| Crystal | Symmetry | Case | Method | Remark | Result | lab value |
|---|---|---|---|---|---|---|
| PdF2-type NiF2 | - | parallel spins | OFR2 | - | largest spin moment on one atom 1.725 μB | NiF2 (rutile, P42/mnm): ordered moment 2 μB (for Ni) |
| LaFeC2 | Cc, no. 9 | - | HISS | - | largest spin moment on one atom 1.988 μB | - |
| MnGa2Se4 | I-4 | -0.5% uniaxial strain along [001] | WC | - | largest spin moment on one atom 4.192 μB | unstrained MnGa2Se4 (I-4): ordered moment 4.8 μB (for Mn, neutron powder diffraction at 4.2 and 3 K) |
| K2BaIrO4 | I-4m2, no. 119 | +1% biaxial strain parallel to (001) | M06-SX | - | largest spin moment on one atom 1.841 μB | - |
| Ac2CrAlO6 | P4/mmm, no. 123 | - | M05-2X | not the ground state | largest spin moment on one atom 2.823 μB | - |
| Rb2CrCl2Br2 | I4/mmm, no. 139 | magnetic moments reversed on every other (101) plane | HSE | - | largest spin moment on one atom 3.673 μB | - |
| RbCrSe2 | R-3m, no. 166 | constrained to the CsCrSe2 lattice | HSE | - | largest spin moment on one atom 3.204 μB | - |
| Na2LiFeH6 | P-3m1, no. 164 | magnetic ordering: UUD | GGA-PBEsol | - | largest spin moment on one atom 1.094 μB; energy relative to the parallel start 2.384 meV per Fe atom | - |